* hexagonal BaSrMg₄Ag₆ in #191, biaxial ε∥ = +4.5%, (101̄0) plane: DFT (r2SCAN) mean atomic volume 24.7 Å^3/atom
* orthorhombic tellurium dioxide in #43, biaxial ε∥ = +2%, (001) plane: DFT (r2SCAN) mean atomic volume 16.3 Å^3/atom [experiment: unstrained TeO2 (P41212): volume 14.66 Å³/atom (diffraction)]
* GaAl2P3 in Imm2, +2% biaxial strain in the (001) plane: DFT-PBEsol mean atomic volume 20.7 Å^3/atom
* rhombohedral zirconium diselenide in #166, at a pressure of 2 GPa: r2SCAN+D3(BJ) mean atomic volume 24.8 Å^3/atom